First-principles data

Calculations on Ba5(BO3)3Br [C2221] with an estimate of Ce³⁺'s light (r²SCAN+U ΔSCF and a learned potential's force constants) yield an estimated Ce³⁺ Stokes shift of 0.49 eV and an estimated bandwidth of each component of the Ce³⁺ emission doublet at 300 K of 278 meV.

With r2SCAN, we obtain for Pt4Ag3Au5 [Cm] a magnetic moment of 0.00 μB/atom.

Calculations on SrTi2O4 [Cmcm, no. 63] with HSE06 yield a magnetic moment of 0.00 μB/atom.

Calculations on Y11Al23Ge2N36 [P1, no. 1] with r²SCANh yield a formation enthalpy of -1.55 eV/atom.

Calculations on the (110) surface plane of TiO2-B with r2SCAN yield a surface energy per unit area of 0.78 J/m². As measured, TiO2 (rutile, P42/mnm) has a mean surface energy of 2.2 J/m² (calorimetry).

With r2SCAN, we obtain for Zr2TaAlC2 [P6_3/mmc, no. 194] a formation enthalpy of -0.79 eV/atom.

With r2SCAN, we obtain for NbV26N27 [P-6m2, no. 187] a crystallographic density D_x of 6.43 g/cc, an energy relative to competing phases of 11 meV/atom, a cohesive energy of 6.09 eV/atom and an electronic DOS g(E_F) of 0.10 per eV per atom.

With r²SCAN+rVV10, we obtain for In [Fm-3m, no. 225] a crystallographic density D_x of 7.43 g/cc, an energy relative to competing phases of 0 meV/atom, a cohesive energy of 2.65 eV/atom and an electronic DOS g(E_F) of 0.43 per eV per atom. As measured, In (face-centred tetragonal, I4/mmm) has a density of 7.3 g/cm³ (293.2 K). As measured, In (tetragonal, I4/mmm) has a cohesive energy of 2.52 eV per atom.

Calculations on TeSO5 [P212121] with r²SCAN+rVV10 yield a volume of 13.1 A^3/atom.

Calculations on Li4BaSrCaSi2N6 [C2] with HSE06 yield a computed smallest valence-to-conduction band separation at the same k-point of 3.19 eV and a computed electronic band gap E_g with SOC included of 3.15 eV.

With r2SCAN, we obtain for CuAu-I ordered InGaAs2 an electronic contribution to the dielectric constant from r2SCAN of 12.61.

Calculations on KZr8Ge8Sb4Te4 [Cmmm] with a learned potential, on slabs that it relaxed and DFT didn't yield a mean surface energy γ of the equilibrium morphology (slabs relaxed by ML force field, not by DFT) of 0.61 J/m², a percentage area of the dominant form in the equilibrium habit, from slabs optimised with a machine-learned interatomic potential and not DFT of 66 %, a flatness of the equilibrium crystal shape from slabs relaxed with a machine-learning potential rather than DFT of 4.26, an elongation of the Wulff polyhedron based on surface slabs relaxed by a machine-learned force field instead of DFT of 1 and a sphericity Ψ of the Wulff construction from slabs optimized with a machine-learned interatomic potential and not with DFT of 0.67.

With r²SCAN+rVV10, we obtain for the (311) surface plane of SnGe7 [P-43m, no. 215] a surface energy per unit area of 1.12 J/m².

With r²SCAN with independent particles and HSE06's gap, we obtain for Cs2KYH6 [Fm-3m, no. 225] (gap: HSE06, wavelength: 589, thickness: 500) a spread in the absorption edge across light polarizations of 0.00 eV, an absorption coefficient at 589 nm of 0.00 per μm, a theoretical maximum solar cell efficiency for a film 500 nm thick of 0.1 %, an independent-particle electronic dielectric constant of 2.87 and a ν_d of 18.3.

With r2SCAN, we obtain for Ga2HfSe4 [R3m, no. 160] a formation enthalpy of -1.06 eV/atom.

With r²SCAN+D4, we obtain for Li3RhH(C6H3O3N)(C6H4O3N)3·4H2O [P1, no. 1] a formation enthalpy of -0.51 eV/atom.

Calculations on W3Te3Se [R-3, no. 148] with r²SCAN+rVV10 yield a B_0 of 38 GPa.

Calculations on a hydrogen interstitial defect in CaPd3 [Pm-3m, no. 221] with r2SCAN yield a single-atom hydrogen binding energy in the host of 0.52 eV, a lattice volume expansion due to a single hydrogen interstitial of 2.1 Å^3 and a change in total magnetization of the cell upon insertion of one H atom of 0.00 μ_B.

With r²SCAN+U, we obtain for the (021) surface plane of SrMoO3 [C2/m, no. 12] (remark: with the H2O split) an energy change upon H2O adsorption on a metal or metalloid ion of -1.62 eV and a H2O adsorption energy minus NH3 adsorption energy on a metal/metalloid cation of -0.33 eV.

With r2SCAN, we obtain for Si2BP [I-42d, no. 122] a magnetic moment of 0.00 μB/atom.

Calculations on the (210) surface plane of ZrNiGe [Pnma, no. 62] (NM calculation) with r2SCAN yield a workfunction of 4.26 eV.

Calculations on MoSn3 [P4_2/mnm, no. 136] with PBEsol yield a crystallographic density D_x of 7.98 g/cc, an energy relative to competing phases of 49 meV/atom and an electronic DOS g(E_F) of 0.45 per eV per atom.

With r²SCANh, we obtain for TlCu12In6Al5S24 [C2, no. 5] a formation enthalpy of -0.79 eV/atom.

Calculations on the (10-3) surface of Zn2Be3Te5 [P21] with r2SCAN yield a surface energy per unit area of 0.34 J/m².

Calculations on Ta12Ge2C11 [P-3m1] with r2SCAN yield a formation enthalpy of -0.61 eV/atom.

Calculations on the (101) surface plane of Nb3VWReB4 [Pm, no. 6] with r2SCAN yield a surface energy per unit area of 3.49 J/m².

With r2SCAN, we obtain for Ru8BeGa23 [C2/m, no. 12] a shear modulus G of 60 GPa and a Young's modulus (Y) of 154 GPa.

Calculations on Sr3La3Sc3Ge2SiO18 [P3, no. 143] (pH: 7) with a Pourbaix diagram (r²SCAN, with tabulated energies of ions and oxides) yield an energy above the Pourbaix hull at pH = 7 and E = 1.23 V of 0.19 eV/atom, an atomic fraction lost to dissolution or gas evolution at pH 7 and 1.23 V (excluding O and H) of 50 % and a PBR based on oxygen-containing solid products (pH 7, 1.23 V) of 0.5.

Calculations on ordered inverse spinel Mg2TiO4 with HSE06 yield a formation enthalpy of -3.02 eV/atom. As measured, Mg2TiO4 (Fd-3m) has a formation enthalpy of -2164 kJ/mol (298 K).

With r2SCAN, we obtain for the (11-21) surface plane of Y2AuAlO5 [P-6m2, no. 187] a surface energy per unit area of 1.09 J/m².

With r2SCAN, we obtain for MgGa2SnP4 [I-4, no. 82] a magnetic moment of 0.00 μB/atom.

Calculations on the (100) surface of BaCu2O2 [I41/amd] with r2SCAN yield a surface energy per unit area of 0.65 J/m².